Computed values

Au2CuSn3 (Cmc2_1, #36)
functional: PET-OMAD-S (machine-learned potential)
energy of formation: -0.15 eV per atom

CoF2 (P42/mnm), +0.8% biaxial strain in the (001) plane
functional: r²SCAN+rVV10
largest spin moment on one atom: 2.616 μB
energy relative to the unstrained cell: 0.688 meV/atom
mean in-plane stress, positive in tension: 1.197 GPa
experimental value: unstrained CoF2 (P42/mnm): ordered moment = 2.57 μB (for Co, at a low temperature)